Simulation summary

tetragonal Ag$_2$HOCl (space group No. 99) by optB88-vdW -> average volume per atom 15.3 Å3/atom
hexagonal Sr$_2$PdAl$_3$ intermetallic (space group No. 187) by r²SCAN -> average volume per atom 26.8 Å3/atom
trigonal mercury bismuth phosphide (HgBiP) (space group No. 156) by LDA -> average volume per atom 23.7 Å3/atom
triclinic Hg$_3$Sb$_2$Cl$_2$ (space group No. 2) by LDA -> average volume per atom 31.1 Å3/atom
Ag2AuTlTiSe4 (space group P-42m) by mBEEF -> average volume per atom 28.6 Å3/atom
rhombohedral potassium calcium cadmium arsenide (KCa$_2$Cd$_2$As$_3$) (space group No. 166) by SevenNet-l3i5 (machine-learned potential) -> average volume per atom 30.1 Å3/atom
monoclinic Fe$_2$CoNi$_3$ intermetallic (space group No. 10) by r²SCAN -> average volume per atom 11.0 Å3/atom
GaNbO4 (space group I-4) by r²SCAN -> average volume per atom 24.9 Å3/atom; vs experimental value: GaNbO4 (C2): volume 12.59 Å³/atom (diffraction)
rhombohedral SrMgInZn intermetallic (space group No. 160) by r²SCAN -> average volume per atom 27.6 Å3/atom
monoclinic TaNbPt$_{10}$ intermetallic (space group No. 12) by r²SCAN -> average volume per atom 15.6 Å3/atom
trigonal lanthanum yttrium sulfide (La$_3$YS$_6$) (space group No. 156) by MACE-MPA-0 (machine-learned potential) -> average volume per atom 26.2 Å3/atom
monoclinic lutetium titanium oxide (Lu$_2$Ti$_2$O$_7$) (space group No. 12), -1.5% [001] uniaxial strain by r2SCAN+SOC -> average volume per atom 14.1 Å3/atom
cubic CaBrF (space group No. 216) by AFQMC -> average volume per atom 22.2 Å3/atom
orthorhombic barium lead fluoride (Ba$_2$PbF$_6$) (space group No. 71) by optB88-vdW -> average volume per atom 18.8 Å3/atom
tetragonal Mn$_2$La$_2$O$_3$Te$_2$ (space group No. 139), -0.8% biaxial strain parallel to (100) by PBEsol -> average volume per atom 18.8 Å3/atom
trigonal TiWSi$_3$C$_5$ (space group No. 156) by optB88-vdW -> average volume per atom 11.6 Å3/atom
trigonal zinc telluride (ZnTe) (space group No. 156) by r²SCAN -> average volume per atom 28.6 Å3/atom; vs experimental value: ZnTe (F-43m): volume 28.08 Å³/atom (diffraction)
rhombohedral Ba$_2$AuCu intermetallic (space group No. 160), +2.4% [1-100] uniaxial strain by HSEsol -> average volume per atom 37.7 Å3/atom
CaAl2Te4 (space group I422) by PBEsol -> average volume per atom 30.2 Å3/atom
rhombohedral Al$_3$In$_2$As$_4$Sb (space group No. 160) by PET-OMAD-S (machine-learned potential) -> average volume per atom 26.2 Å3/atom
cubic CdF$_2$, -1.5% [111] uniaxial strain by PBEsol -> average volume per atom 12.9 Å3/atom; vs experimental value: unstrained CdF2 (Fm-3m): volume 13.03 Å³/atom (diffraction)
tetragonal barium lutetium oxide (Ba$_2$Lu$_2$O$_5$) (space group No. 123) by PBEsol -> average volume per atom 16.8 Å3/atom
Hf3TaO (space group Pm-3m), +1.5% uniaxial strain along [110] by r2SCAN+SOC -> average volume per atom 17.5 Å3/atom
Ba3Hf3Sb2P4 (space group P-1) by PET-MAD-S 1.6 (machine-learned potential) -> average volume per atom 26.9 Å3/atom